Computed values

CsLi3Ta4S12 (Im-3); DFT (r2SCAN); volume: 20 Å³ per atom
Cd<sub>6</sub>SnS<sub>3</sub>Se<sub>4</sub> (Cm), +1% biaxial strain in the (001) plane; PET-OMAD-S (machine-learned potential); volume: 22 Å³ per atom
CdZrO3 (R-3); DFT (r2SCAN); formation energy: -2.7 eV per atom
tristrontium dibismuthide (R-3c); HSEsol; theoretical smallest direct gap: 1.026 eV; hole mass (harmonic mean over directions): 0.303 m_e; energy relative to the R-3 structure: 97.73 meV/atom
Be8HfNb3 (Fmmm); hybrid DFT (HSE06); density of states within about 0.4 eV of the Fermi level: 0.302 states/eV per atom
CdSn<sub>3</sub>Se<sub>2</sub>Te<sub>2</sub> (R3m); hybrid DFT (HSE06); theoretical smallest direct gap: 0.357 eV
Ca2GdIr (Cmcm); DFT (PBEsol); net magnetic moment: 1.8 μB per atom
Ti<sub>3</sub>Pb (Pm-3m); PBEsol+SOC; theoretical band gap: 0.0 eV
beta-tellurium dioxide (Pbca), -1.6% uniaxial strain along [001]; rev-vdW-DF2; energy relative to the unstrained cell: 0.446 meV/atom; uniaxial stress, positive in tension: -0.477 GPa
Co<sub>3</sub>Fe<sub>2</sub>RuO<sub>8</sub> (Cm); PBE+U; formation energy: -1.4 eV per atom
SrPdCu4 (P-6m2), +0.75% biaxial strain in the (0001) plane; BLYP (remark: doubtful: the k-mesh, or the interpolation on it, may be too coarse); density of states within about 0.2 eV of the Fermi level: 0.287 states/eV per atom
CsRbCd<sub>2</sub>Bi<sub>2</sub> (P4mm), on the lattice of CsRbMg2Bi2; DFT (PBEsol); mean distance to the nearest neighbour: 3.261 Å; mean distance from the Cd site to its 4 nearest neighbours: 3.032 Å
HfTiPtS<sub>6</sub> (P3m1); DFT (r2SCAN); mean electron effective mass: 0.94 electron masses
C2H6S2 (P212121), +1.5% shear strain between [100] and [010]; HISS; mean electron effective mass: 1.38 electron masses
La<sub>3</sub>CdO<sub>4</sub> (Pm-3m); LDA+U; density of states within about 0.4 eV of the Fermi level: 0.361 states/eV per atom
Pd<sub>3</sub>Cu<sub>2</sub>In<sub>2</sub> (R-3m), +1% biaxial strain in the (0001) plane, other dimensions held; DFT (PBEsol); theoretical band gap: 0.0 eV
MgHg4SeTe4 (R3m); PET-OMat-S+D3(BJ) (machine-learned potential); lowest optical phonon at the zone centre (negative if imaginary): 12.53 cm⁻¹
ordered In<sub>0.5</sub>Al<sub>0.5</sub>Ag<sub>3</sub> (P4/mmm); hybrid DFT (HSE06); theoretical band gap: 0.0 eV
ZrCrAs (Pnma); MACE-MPA-0 (machine-learned potential); shear modulus (Hill average): 70.94 GPa; Young's modulus (Hill average): 181.3 GPa; Poisson's ratio (Hill average): 0.278; longitudinal speed of sound in a polycrystal: 5.561 km/s; transverse speed of sound in a polycrystal: 3.083 km/s; elastic Debye temperature: 404.3 K
Zr8Ru3Pd (P4/mmm), on the lattice of Ti8Ru3Pd; hybrid DFT (HSE06); theoretical band gap: 0.0 eV
C<sub>14</sub>H<sub>10</sub> (P2<sub>1</sub>), at 2 GPa; HSE06+D3; volume: 9 Å³ per atom [experiment: C14H10 (P21) at ambient pressure: volume = 10.09 Å³/atom (diffraction)]
CoPt<sub>3</sub>Ni<sub>12</sub> (P4/mmm); EAM (force field); elastic constant C44: 107.8 GPa; Poisson's ratio (Hill average): 0.340; longitudinal speed of sound in a polycrystal: 4.913 km/s; transverse speed of sound in a polycrystal: 2.417 km/s; elastic Debye temperature: 359.9 K
CoCd (P6/mmm), spins parallel; DFT-LDA; density of states within about 0.2 eV of the Fermi level: 0.924 states/eV per atom; spin polarisation near the Fermi level: -59.13 %; largest spin moment on one atom: 1.349 μB
C<sub>4</sub>S<sub>6</sub> (P2<sub>1</sub>/c); rVV10; volume: 19 Å³ per atom [experiment: volume = 19.03 Å³/atom (293 K, diffraction)]
RbCl<sub>3</sub> (R-3m); DD-r²SCANH; theoretical smallest direct gap: 6.316 eV
Ga<sub>3</sub>VO<sub>7</sub> (R3m); DFT (r2SCAN); volume: 12 Å³ per atom
BiGaO<sub>2</sub>S (P4mm); DFT-LDA; lowest optical phonon at the zone centre (negative if imaginary): 119.1 cm⁻¹
neptunium tetrabromide (I4<sub>1</sub>/amd), +0.75% biaxial strain in the (100) plane; DFT (r2SCAN); largest spin moment on one atom: 3.091 μB; energy relative to the unstrained cell: 0.746 meV/atom; mean in-plane stress, positive in tension: 0.493 GPa
SnZnHf2O6 (R3); TM (remark: doubtful: it includes the strain energy of another functional's geometry); formation energy: -2.6 eV per atom
C<sub>3</sub>HClTe<sub>3</sub> (P2<sub>1</sub>/c); HSE06+D3(BJ); theoretical smallest direct gap: 1.561 eV; hole mass (harmonic mean over directions): 1.269 m_e
BaSrPCl (R3m); DFT (PBEsol); lowest optical phonon at the zone centre (negative if imaginary): 86.60 cm⁻¹
OsTlBr<sub>6</sub> (R-3m), -0.75% uniaxial strain along [11-20]; DFT (PBEsol) (remark: doubtful); mean electron effective mass: 1.03 electron masses